Simulation summary

| crystal | space group | experiment | functional | result |
|---|---|---|---|---|
| LuCuTe₂ | P3m1, no. 156 | - | r2SCANh | ε_inf 9.34; frequency of the lowest Γ-point optical mode 65 cm-1; wavenumber of the highest vibrational mode at the Brillouin zone center with TO–LO splitting 180 cm-1 |
| calcite-type indium borate | - | - | r2SCANh | ε_inf 3.30; frequency of the lowest Γ-point optical mode 158 cm-1; wavenumber of the highest vibrational mode at the Brillouin zone center with TO–LO splitting 1410 cm-1 |
| molybdenum trioxide | Pbcn, no. 60 | MoO3 (Pnma): electronic permittivity = 5.7 | DFT (PBEsol) | ε_inf 6.19; frequency of the lowest Γ-point optical mode -19 cm-1; wavenumber of the highest vibrational mode at the Brillouin zone center with TO–LO splitting 1017 cm-1 |
| chalcopyrite silver gallium sulfide | - | electronic permittivity = 5.7 (optical reflectivity) | r2SCANh | ε_inf 5.80; frequency of the lowest Γ-point optical mode 37 cm-1; wavenumber of the highest vibrational mode at the Brillouin zone center with TO–LO splitting 397 cm-1 |
| In2V2O7 | I41md | - | HSE06, on the structure from r2SCAN+U | ε_inf 5.91 |
| chalcopyrite silver gallium selenide | I4̄2d, no. 122 | electronic permittivity = 6.8 (chalcopyrite) | r2SCANh | ε_inf 7.00; frequency of the lowest Γ-point optical mode 27 cm-1; wavenumber of the highest vibrational mode at the Brillouin zone center with TO–LO splitting 270 cm-1 |
| C-type GaP3O9 | Cc | - | r2SCAN meta-GGA | ε_inf 2.64; frequency of the lowest Γ-point optical mode 60 cm-1; wavenumber of the highest vibrational mode at the Brillouin zone center with TO–LO splitting 1340 cm-1; mean polar phonon frequency 309 cm-1 |
| Li₃Ba₂NbN₄ | C2/c, no. 15 | - | r2SCANh | ε_inf 5.27; frequency of the lowest Γ-point optical mode 50 cm-1; wavenumber of the highest vibrational mode at the Brillouin zone center with TO–LO splitting 830 cm-1 |